Simulation summary

* B2PN in P-4m2, tetragonal, oxygen substituting for phosphorus, 1 in 8: DFT-PBE net spin moment of the cell 0.999 μB, largest spin moment on one atom 0.173 μB
* 4Hc-tantalum diselenide, isolated sheet, 2 layers: PBE+D3(BJ) work function 5.41 eV [lab value: TaSe2 (P63/mmc): work function = 5.5 eV (film, 4 layers, in-situ ultraviolet photoemission)]
* δ-zinc chloride (100) surface, 12.8 Å film: DFT-PBEsol surface energy 0.30 J/m2
* Au in Im-3m, (111) surface, 12.4 Å film: DFT (LDA) (remark: doubtful: it includes the strain energy of another functional's geometry) surface energy 1.88 J/m2 [lab value: Au (fcc, Fm-3m): mean surface energy = 1.4 J/m²]
* ordered Zr0.25Ti0.75O2 in Pm, monoclinic, neutral vacant oxygen site (site 5 of 8), 24-atom cell: DFT-PBEsol mean outward shift of the defect site's first shell of neighbours -0.041 Å, largest shift of a host atom 0.358 Å
* Ga3Al3As5Sb in P3m1: PBE0 (remark: doubtful) calculated widest gap near the Fermi level 1.197 eV
* CaLaCu4Ge4 in C2/m, monoclinic, neutral copper self-interstitial, 30-atom cell: DFT-PBE largest shift of a host atom 0.425 Å
* PbSnO2 in P4mm, tetragonal, isolated sheet, 2 layers: DFT (LDA) cleavage energy 0.60 J/m2
* Ga2CS in R3m, rhombohedral, neutral vacant gallium site (3-fold site), 28-atom cell: PBE+D3(BJ) (remark: doubtful) net spin moment of the cell 3 μB
* In2AlP2As (100) surface in Imm2, orthorhombic, 8.3 Å film: rev-vdW-DF2 (remark: doubtful: the k-points may have missed a band edge, or a crossing of bands) electron affinity 4.10 eV
* ordered InSe0.75S0.25 in Pm-3m, cubic: DFT-PBEsol formation energy -0.43 eV/atom
* Co2Al5 (001) surface in C2/m, monoclinic, 11.9 Å film: DFT (LDA) work function 4.08 eV